Simulation summary

Formula & Symmetry & Case & Functional & Remark & Result & experimental value \\
\hline
tetragonal CrN & #139 & - & PBEsol & - & largest local spin magnetic moment μ_spin 2.069 Bohr magnetons & CrN (NaCl type): ordered moment 2.4 μB (for Cr, low temperature, neutron diffraction) \\
monoclinic Sn2V4O9F2 & #12 & - & PBE+U & - & largest local spin magnetic moment μ_spin 1.130 Bohr magnetons & - \\
monoclinic HfVF7 & #4 & - & r²SCAN & - & largest local spin magnetic moment μ_spin 1.870 Bohr magnetons & - \\
tetragonal MoCuBa2Se6 & #87 & - & HSE06 & - & largest local spin magnetic moment μ_spin 1.489 Bohr magnetons & - \\
V3Ag4ZnO8 & C2/m & - & PBE+U & - & largest local spin magnetic moment μ_spin 1.880 Bohr magnetons & - \\
rhombohedral TiFe2PbO6 & #146 & - & LDA & - & largest local spin magnetic moment μ_spin 3.422 Bohr magnetons & - \\
orthorhombic TiVHf2O8 & #25 & - & PBEsol & - & largest local spin magnetic moment μ_spin 0.823 Bohr magnetons & - \\
hexagonal MnTe & #194 & (0001) biaxial strain, ε = -0.5% & PBE & - & largest local spin magnetic moment μ_spin 4.501 Bohr magnetons; strain energy per atom 0.365 meV per atom; average of the two in-plane principal stresses (tension taken as positive) -0.442 GPa & MnTe (P63/mmc): ordered moment 4.62 μB (for Mn, at 2 K, by neutron diffraction, on a single crystal) \\
orthorhombic CoY2SrO5 & #71 & (001) biaxial strain, ε = -1.2% & PBEsol & doubtful: the k-mesh, or the interpolation on it, may be too coarse & largest local spin magnetic moment μ_spin 1.686 Bohr magnetons & - \\
YCrO3 & R-3c & - & WC+U & - & largest local spin magnetic moment μ_spin 2.615 Bohr magnetons & YCrO3 (orthorhombic perovskite, Pnma): ordered moment 2.45 μB (for Cr, 12 K, neutron powder diffraction) \\
TiMnCl6 & - & two-dimensional crystal & r²SCAN & - & largest local spin magnetic moment μ_spin 4.444 Bohr magnetons & - \\
Ni2SeO6 & P42/mnm & - & r²SCAN & - & largest local spin magnetic moment μ_spin 1.140 Bohr magnetons & - \\
monoclinic FeLiNa2F6 & #14 & - & PBE+U & - & largest local spin magnetic moment μ_spin 4.420 Bohr magnetons & - \\
PbMn2GeO6 & P4mm & - & LAK & - & largest local spin magnetic moment μ_spin 2.846 Bohr magnetons & - \\
cubic FeRbCs2O3 & #198 & - & PBE+U & - & largest local spin magnetic moment μ_spin 4.080 Bohr magnetons & - \\
monoclinic VFeSrF10 & #7 & - & PBE+U & - & largest local spin magnetic moment μ_spin 3.750 Bohr magnetons & - \\
MnSe & R-3m & - & r²SCAN & - & largest local spin magnetic moment μ_spin 4.198 Bohr magnetons & - \\
cubic VCa3O4 & #221 & - & HSEsol & - & largest local spin magnetic moment μ_spin 2.346 Bohr magnetons & - \\
Y2Fe2Co15 & R-3m & - & PBE & - & largest local spin magnetic moment μ_spin 2.600 Bohr magnetons & - \\
trigonal ZnNiLi4Si2 & #164 & - & PBE & - & largest local spin magnetic moment μ_spin 0.000 Bohr magnetons & - \\
O3-CrNaO2 & - & uniaxial strain ∥ [1-100]: -3% & PBE+U & not the ground state & largest local spin magnetic moment μ_spin 2.676 Bohr magnetons & - \\
trigonal SnVS4 & #156 & (0001) in-plane biaxial strain of +1%, no out-of-plane cell relaxation & LDA & - & largest local spin magnetic moment μ_spin 1.014 Bohr magnetons & - \\
monoclinic NiSb2VO6 & #14 & - & r²SCAN & - & largest local spin magnetic moment μ_spin 1.670 Bohr magnetons & - \\
Fe & Fm-3m & spins ferromagnetic & PBEsol & doubtful & largest local spin magnetic moment μ_spin 0.093 Bohr magnetons & Fe (γ, Fm-3m): ordered moment 0.7 μB (for Fe, neutron diffraction) \\